## FeYB in P4/nmm
WC results
net magnetic moment μ: 0.22 μB per atom

## Fe4CaSb12 in Im-3
DFT-r2SCAN results
degree of spin polarisation around EF: -81.83 %
maximum local spin moment: 0.794 Bohr magnetons

## parawollastonite-type CdSiO3, under uniaxial strain of +2% in the [010] direction
DFT-PBEsol results
lowest optical-branch frequency at the BZ center (negative for an imaginary mode): 34.75 cm⁻¹
relative permittivity εr (electronic contribution, averaged over directions): 3.426
directionally averaged long-wavelength refractive index: 1.851
lab value: unstrained CdSiO3 (orthorhombic): refractive index = 1.739 (at 589 nm, single value listed)

## ordered Hf0.5Zr1.5MoSi2 in Amm2
DFT-r2SCAN results
atomic volume: 17.0 Å^3/atom

## FePd4Au in Pmmm, spins parallel
DFT-r2SCAN results
atomic volume: 15.0 Å^3/atom

## B2 FeCo
optB86b-vdW results
remark: without LO-TO splitting
highest Γ-point phonon frequency: 240 cm⁻¹

## Zr3Ir2Cu in Cmmm, -3% uniaxial strain along [001]
MGGAC results
theoretical energy gap: 0.00 eV

## CdSnPb2Te4 in R3m, ordered R3m structure with 10% unlike-atom pairs
PET-OMAD-S (machine-learned potential) results
atomic volume: 31.1 Å^3/atom

## PdZr2Si2 in Immm, +3% strain along [010], no Poisson relaxation
PET-MAD-S 1.6 (machine-learned potential) results
E(ε) − E(0): 9.858 meV per atom
σ (uniaxial, tension positive): 6.093 GPa

## Ti3Ag2Al in P4/mmm
DFT-r2SCAN results
atomic volume: 16.5 Å^3/atom

## Cs2LiMnH6 in P-3m1
evGW0@r2SCAN results
theoretical energy gap: 2.62 eV

## V4CrCN4 in I4mm
DFT-PBEsol results
atomic volume: 8.5 Å^3/atom

## InCaI3 in P21/m
rVV10 results
mh* (harmonic average over directions): 0.617 m_0
polycrystalline shear modulus in the Voigt-Reuss-Hill approximation: 6.27 GPa
VRH-averaged elastic modulus E: 16.73 GPa
relative energy E_rel (reference: R3m structure): -78.34 meV per atom
Poisson's ratio from the Hill-averaged bulk and shear moduli: 0.334

## PbPd2Sc2 in P4/mbm, under biaxial strain of -3% in the (110) plane
r2SCAN+SOC results
theoretical energy gap: 0.00 eV

## MoRb2OCl5 in I4mm, +2% (110) biaxial strain, out-of-plane dimension fixed
mBJ results
net magnetic moment μ: 0.11 μB per atom

## Mn17La2 in R-3m
DFT-PBEsol results
remark: doubtful
polycrystalline shear wave velocity: 2.877 km s⁻¹
Debye temperature (elastic): 407.9 K

## Mo2CuZnO8 in P-1, pressurized to 4 GPa
DFT-HSE06 results
net magnetic moment μ: 0.08 μB per atom

## TaLiS3 in Pnma, under biaxial strain of +3% in the (010) plane
DFT-r2SCAN results
atomic volume: 20.3 Å^3/atom

## AlGa2N2P in P3m1, pressurized to 20 GPa
r2SCAN+rVV10 results
electronic DOS in a window of about ±0.2 eV centered on the Fermi energy: 0.093 states/eV per atom

## Ti3Sr4O10 in I4/mmm, pressurized to 6 GPa
DFT-PBEsol results
theoretical energy gap: 1.87 eV
lab value: Ti3Sr4O10 (I4/mmm): band gap = 3.39 eV (film, 49.3 nm, in the basal plane, ellipsometry and reflectivity)

## ZnLaGe in P63/mmc
DFT-PBEsol results
heat of formation: -0.71 eV per atom

## TaTi2SiC4 in P3m1, -4.5% biaxial strain in the (10-10) plane
r2SCAN+rVV10 results
atomic volume: 12.0 Å^3/atom

## ordered CuGa0.5Al0.5S2 in Ama2
DFT-HSE06 results
heat of formation: -0.79 eV per atom

## Kr in P63/mmc, +2% strain along [1-100], no Poisson relaxation
DFT-r2SCAN results
average electron effective mass: 0.53 m_0
lab value: unstrained Kr (solid, Fm-3m): electron mass = 0.5 m_e (from Wannier series of methyl iodide impurity, impurity absorption spectra)